Calculated properties

r2SCAN+U run on orthorhombic nickel(II) titanate [Imm2] finished: magnetic moment = 0.0 μ_B/atom [expt.: NiTiO3 (R-3): saturation moment per atom 0.446 μB (in a saturating field, 1.5 K, pulsed-field magnetisation)]
r2SCAN run on monoclinic KLuW finished: magnetic moment = 0.0 μ_B/atom
r2SCAN+U run on trigonal LiFe2F6 [P321] finished: cell volume per atom = 11 Å³/atom [expt.: LiFe2F6 (P42nm): volume 11.34 Å³/atom (diffraction)]
PBE run on Mg2(OH)3Br [R-3m] finished: E_form = -1.7 eV per atom